Within PBE+D3(BJ), In2SbBr (#187) is found to have a theoretical band gap of 0.0 eV.
ScGe2SbTe5 (#156) (+3% equibiaxial strain in (0001)) was studied in DFT-HSE06 (remark: doubtful: the step to a band edge, which was taken from another method's bands, may not hold here), where its theoretical band gap equals 0.6 eV.
ordered ZnS0.75Te0.25 (#8) (under 4 GPa pressure) was studied in HSE06@PBE, where its theoretical band gap equals 1.9 eV.
Within rSCAN, SnTaSe4 (#10) is found to have a theoretical band gap of 0.0 eV.
AlInScN3 (#156) (-1.5% equibiaxial strain in (10-10)) was studied in DFT-PBE, where its theoretical band gap equals 1.6 eV.
TaWGe2Si2 (Cm) was studied in WC, where its theoretical band gap equals 0.0 eV.
Au3CsPCl (#156) was studied in HSE06@PBE, where its theoretical band gap equals 1.1 eV.
Within DFT-PBE, H2CdGeO4 (#6) (+1% equibiaxial strain in (001), other strain components zero) is found to have a theoretical band gap of 1.3 eV.
α-caustic soda (#63) (under 3 GPa pressure) was studied in PBE+D3, where its theoretical band gap equals 3.4 eV.
NiFeMnO4 (#74) was studied in DFT-PBE, where its theoretical band gap equals 0.0 eV.
Within DFT-PBE, ZrSi5N8 (Pm) is found to have a theoretical band gap of 2.6 eV.
LiCdF3 (Pm-3m) was studied in GW (G0W0@PBE), where its theoretical band gap equals 5.4 eV.
Experiment gives unstrained SnSe2 (P-3m1) a band gap of 1.02 eV. Within GW (G0W0@PBE), CdI2-type stannic selenide ([1-100] axis strained uniaxially by -1.5%) is found to have a theoretical band gap of 0.7 eV.
ScCrFeCoO6 (R3) (+0.75% shear strain between [1-100] and [0001]) was studied in DFT-HSE06, where its theoretical band gap equals 3.1 eV.
Within PBE+D3(BJ), BiSeCl (Pnma) (on the lattice of BiSCl) is found to have a theoretical band gap of 1.2 eV.
Within r2SCAN+D3(BJ), yttrium monobromide (#164) (lattice parameters set to YI values) is found to have a theoretical band gap of 0.0 eV.
Within HSE06@PBE, ordered WS0.5Se1.5 (#10) is found to have a theoretical band gap of 1.2 eV.
Within DFT-r2SCAN, ordered Co2Ge0.5Si0.5 (#26) (spin-paired calculation) is found to have a theoretical band gap of 0.0 eV.
Bi2Ca2Se5 (#164) was studied in DFT-HSE06, where its theoretical band gap equals 1.4 eV.
GaYO3 (#167) (lattice parameters set to YAlO3 values) was studied in DFT-PBE, where its theoretical band gap equals 4.9 eV.
In the lab, Mn2La2O3Se2 (I4/mmm) shows an optical gap of 1.56 eV (single crystal, dark exciton). Within DFT-PBE, Mn2La2O3Se2 (#139) (opposite spins on successive (101) layers) is found to have a theoretical band gap of 0.5 eV.
Hf2SrBaO6 (#121) was studied in HSE06@PBE, where its theoretical band gap equals 5.7 eV.
aluminum orthotantalate (#36) (under 10 GPa pressure) was studied in DFT-PBEsol, where its theoretical band gap equals 2.9 eV.
As measured, unstrained SnS (Pnma) has a band gap of 1.1 eV. Within GLLB-SC, SnS (Pnma) (+2% uniaxial strain along [001], other dimensions held) is found to have a theoretical band gap of 1.2 eV.
In the lab, unstrained La2O3 (P-3m1) shows a band gap of 5.34 eV (optical spectra). Within WC, hexagonal lanthanum sesquioxide (+0.75% equibiaxial strain in (10-10)) is found to have a theoretical band gap of 3.8 eV.
Within DFT-HSE06, TiMg2SiO6 (#146) (+1.6% equibiaxial strain in (10-10)) is found to have a theoretical band gap of 5.1 eV.
Within HSE03, Ti2NiCoO6 (#146) ([0001] axis strained uniaxially by +1.2%) (remark: not the ground state) is found to have a theoretical band gap of 3.3 eV.
Within DFT-PBEsol, In2Sc2YN5 (#71) is found to have a theoretical band gap of 1.0 eV.
aluminum orthoniobate (#44) was studied in HSE06@PBE, where its theoretical band gap equals 5.7 eV.
Zn2CdTe3 (#156) ([1-100] axis strained uniaxially by -1%) was studied in HSE06@PBE, where its theoretical band gap equals 1.4 eV.
Cd2SeSO8 (#38) (lattice parameters set to Cu2SeSO8 values) was studied in DFT-HSE06, where its theoretical band gap equals 4.7 eV.
Within SCAN, Sn2PbMg2S5 (#139) is found to have a theoretical band gap of 0.2 eV.